formula, space group, case, theory, result, lab value
famatinite Cu3SbS4, I-42m, biaxially strained by +1.5% in the (001) plane, r2SCAN, volume 20 Å³/atom, unstrained Cu3SbS4 (I-42m): volume 19.55 Å³/atom (diffraction)
AgCu3O2, R-3m, -, r2SCAN, formation energy -0.4 eV/atom, -
Ce2CdSnO6, R3, -, PBEsol, lowest optical phonon at the zone centre (negative if imaginary) 77.64 cm⁻¹, -
ordered In1.5Ga0.5O3, R3, biaxially strained by -0.75% in the (0001) plane, HSE06@PBE, calculated band gap 3.0 eV, -